First-principles data

## Li2TiMoO6 [No. 146], +1.5% (11-20) biaxial strain
GGA-PBE results
theoretical smallest direct gap: 2.780 eV

## K2SeBr6 [No. 225], +2% axial strain along [111] at fixed cross-section
PBE+D3 results
remark: doubtful
hole mass (harmonic mean over directions): 1.093 m_e

## Se [No. 12]
WC results
mean Fermi velocity: 5.812 10⁵ m/s

## GaAl2BN4 [No. 25]
LDA results
hole mass (harmonic mean over directions): 0.728 m_e

## delta-NbN
r²SCAN results
bulk modulus: 321 GPa
expt.: bulk modulus = 348 GPa

## Cu2GaAlO4 [No. 12], -1.5% (001) biaxial strain
GGA-PBE results
theoretical band gap: 1.38 eV
expt.: unstrained CuAl0.5Ga0.5O2 (alloy, R-3m): band gap = 2.84 eV (optical absorption)

## NbP [No. 187]
WC+SOC results
density of states within about 0.2 eV of the Fermi level: 0.312 states/eV per atom
mean Fermi velocity: 2.969 10⁵ m/s

## Li2Fe2PAs [P4mm], -1.5% uniaxial strain along [001]
LDA results
density of states within about 0.2 eV of the Fermi level: 0.558 states/eV per atom

## In5Sc3N8 [Cmm2], -0.75% biaxial strain in the (010) plane
GGA-PBEsol results
longest distance from N to its first shell of neighbours: 2.170 Å
strain normal to the (010) plane: 0.685 %

## PdAu2 [Cmcm]
PET-OMat-S (machine-learned potential) results
energy of formation: -0.11 eV/atom

## Zr6TiGeO16 [No. 5], -3.6% (001) biaxial strain
r2SCAN+rVV10 results
theoretical smallest direct gap: 4.085 eV

## Sc2LuAlO6 [No. 187]
optB88-vdW results
theoretical band gap: 3.46 eV

## CdZnS2 [No. 156], uniaxial strain ∥ [11-20]: +3%
PW91 results
mean electron mass: 0.14 m_e

## B2 RuAl [No. 221], at the lattice parameters of RuGa
GGA-PBEsol results
elastic constant C44: 130.7 GPa
Poisson's ratio (Hill average): 0.274
longitudinal speed of sound in a polycrystal: 6.680 km/s
transverse speed of sound in a polycrystal: 3.728 km/s
elastic Debye temperature: 520.6 K
expt.: unstrained RuAl (Pm-3m): Poisson's ratio = 0.28 (polycrystal, experimental column of Table 8)

## Ti4Nb4C5 [No. 8], biaxially strained by +3.6% in the (001) plane, cell otherwise fixed
PET-OMat-S (machine-learned potential) results
energy relative to the unstrained cell: 44.07 meV/atom
mean in-plane stress, positive in tension: 13.74 GPa

## Cd2STe [No. 156], +3% (0001) biaxial strain
B3LYP results
theoretical smallest direct gap: 1.342 eV

## MgBe2Zn3Se6 [No. 157]
PET-OMat-S+D3(BJ) (machine-learned potential) results
bulk modulus: 65 GPa

## TaNbN2 [No. 174]
r²SCAN results
lattice constant a: 5.218 Å
lattice constant c: 5.829 Å
density: 10.94 g/cm³
mean distance to the nearest neighbour: 2.080 Å

## HfZr3O8 [No. 123]
r²SCAN results
theoretical smallest direct gap: 3.952 eV

## Li2TaNbO6 [No. 148], +1% axial strain along [11-20] at fixed cross-section
GGA-PBEsol results
remark: doubtful
mean electron mass: 0.60 m_e

## GeBi2Se4, sheet
LDA results
theoretical band gap: 0.00 eV

## tetragonal perovskite BaTiO3, under 8 GPa
PET-OMAD-S (machine-learned potential) results
volume: 12.0 Å³/atom
expt.: BaTiO3 (P4mm) at ambient pressure: volume = 12.86 Å³/atom (diffraction)

## simple cubic Sb
r2SCAN+rVV10 results
volume: 29.2 Å³/atom
expt.: volume = 31.55 Å³/atom (diffraction)

## LaZn [Pm-3m]
r²SCAN results
volume: 26.5 Å³/atom
expt.: volume = 26.37 Å³/atom (diffraction)